DFT results

Calculations on ordered Ba0.5Sr0.5Hf0.5Zr0.5O3 (#10) (pressurized to 2 GPa) with SCAN yield a hole effective mass (harmonic mean over directions) of 1.248 m_e.
Calculations on Ti3VO8 (#115) (-0.8% [001] uniaxial strain) with DFT (PBE) yield a unit cell dimension a of 3.796 Å, a c-axis lattice parameter of 9.554 Å, a theoretical density of 3.891 g/cm^3, a nearest-neighbor distance averaged over all atoms of 1.939 Å, a minimum distance from Ti to its nearest neighbors of 1.942 Å and a maximum first-shell bond length around titanium of 2.020 Å.
With DFT (PBEsol), we obtain for Mg3CdZn2S6 (#156) a Debye temperature (elastic) of 305.0 K.
Calculations on lanthanum orthotantalate (#13) with DFT-LDA yield a theoretical VBM–CBM gap of 3.78 eV.
Calculations on Cd2Zr2P3Cl3 (#12) (+3% [001] uniaxial strain) with r2SCAN meta-GGA yield a theoretical direct band gap of 1.080 eV.
With DFT (PBE), we obtain for MoCr3O8 (#6) a formation energy per atom of -1.87 eV per atom.
With DFT (PBEsol), we obtain for TaSi2C3 (#156) (ε_biax = -0.8% in the (0001) plane) a cell volume per atom of 11.4 Å3/atom.
When unstrained CaF2 (Fm-3m) is measured, the volume is 13.59 Å³/atom (298 K, diffraction). Calculations on calcium difluoride (#225) (ε_biax = -3% in the (001) plane) with PBE+D3(BJ) yield a cell volume per atom of 13.0 Å3/atom.
Calculations on a freestanding sheet of VPBr with DFT (PBEsol) yield a magnetic moment of 0.11 μ_B/atom.
With PET-OMAD-S (machine-learned potential), we obtain for SnSi3 (P-4m2) an elastic stiffness constant C44 of 44.48 GPa.
Calculations on TiFeO3 (Cmcm) with DFT (PBE) yield a magnetic moment of 0.80 μ_B/atom.
With Stillinger-Weber (force field), we obtain for ordered Cd0.5Hg0.5S0.5Se0.5 (#160) (uniaxial strain ∥ [0001]: +2.4%, transverse dimensions constant) an E(ε) − E(0) of 4.689 meV atom⁻¹ and a uniaxial stress (tension positive) of 2.348 GPa.
With EAM (force field), we obtain for AgNiAl3 (#156) a lowest ω_opt(Γ) (< 0 if imaginary) of 81.66 cm-1.
In experiments on ZnSe (F-43m), the band gap is 2.67 eV (300 K, direct). With HSE06@PBE, we obtain for zinc-blende ZnSe a theoretical direct band gap of 2.363 eV.
Calculations on TiNbO4 (Pmma) with MACE-MPA-0 (machine-learned potential) (remark: without LO-TO splitting) yield a highest phonon wavenumber at q = 0 (without LO–TO splitting) of 643 cm-1.
With PET-MAD-S 1.6 (machine-learned potential), we obtain for SnZnSe2 (#166) a cell volume per atom of 22.7 Å3/atom.
Calculations on Na3As (Fm-3m) with HSE06@PBE yield a theoretical VBM–CBM gap of 0.85 eV.
With MACE-MPA-0 (machine-learned potential), we obtain for LiTaO3 (C2/c) (-1% biaxial strain in the (100) plane) an E(ε) − E(0) of 0.975 meV atom⁻¹ and a mean in-plane normal stress in the tension-positive convention of -1.288 GPa.
With MACE-MPA-0 (machine-learned potential), we obtain for ordered InGa0.5Al0.5O3 (#146) a formation energy per atom of -2.09 eV per atom.
When Bi (R-3m) is measured, the bulk modulus is 33 GPa (298 K). With PET-OMAD-S (machine-learned potential), we obtain for simple cubic Bi (Pm-3m) a B0 of 46 GPa.
Calculations on CaMg2Bi2 (#164) with GW (G0W0 from PBE) yield a theoretical direct band gap of 1.153 eV.
With MACE-MPA-0 (machine-learned potential), we obtain for Fe4GaAlB4 (Cmmm) (remark: without LO-TO splitting) a highest phonon wavenumber at q = 0 (without LO–TO splitting) of 879 cm-1.
Calculations on Li2IrIn (#216) (pressurized to 5 GPa) with r2SCAN meta-GGA yield an electronic DOS in a window of about ±0.2 eV centered on the Fermi energy of 0.285 states/eV per atom and a mean magnitude of the group velocity on the Fermi surface of 8.594 10⁵ m/s.
With DFT (PBEsol), we obtain for ordered Cs0.5Na0.5PbBr3 (#123) (at the lattice parameters of CsNaPb2I6) a theoretical direct band gap of 2.015 eV.
With AM05, we obtain for ordered IrNiSi0.5Ge1.5 (#6) (pressurized to 16 GPa) (remark: doubtful: the k-mesh, or the interpolation on it, may be too coarse) an electronic DOS in a window of about ±0.2 eV centered on the Fermi energy of 0.354 states/eV per atom.
In the lab, LiCl (Fm-3m) shows a volume of 17.00 Å³/atom (diffraction). With SCAN, we obtain for B1 lithium chloride a cell volume per atom of 16.7 Å3/atom.
With r2SCAN meta-GGA, we obtain for Zr5Sn3 (#193) an elastic stiffness constant C44 of 56.35 GPa, a νH of 0.271, a polycrystalline P-wave velocity of 5.075 km s⁻¹, a transverse wave speed cT in a polycrystalline solid of 2.844 km s⁻¹ and a Debye temperature (elastic) of 332.4 K.
With DFT (PBEsol), we obtain for InBNAs (#160) a formation energy per atom of -0.13 eV per atom.
Calculations on YSc2InN4 (#10) (+1% [001] uniaxial strain) with r2SCAN meta-GGA yield a theoretical direct band gap of 1.198 eV.
Calculations on Ge2SiN4 (#122) with PBE+D3 yield a theoretical VBM–CBM gap of 2.52 eV.
Calculations on TiPtSi (#62) with r2SCAN meta-GGA (remark: without LO-TO splitting) yield a highest phonon wavenumber at q = 0 (without LO–TO splitting) of 449 cm-1.
With PET-OMat-S (machine-learned potential), we obtain for ordered Mg0.5Zn0.5O (#156) a cell volume per atom of 12.3 Å3/atom.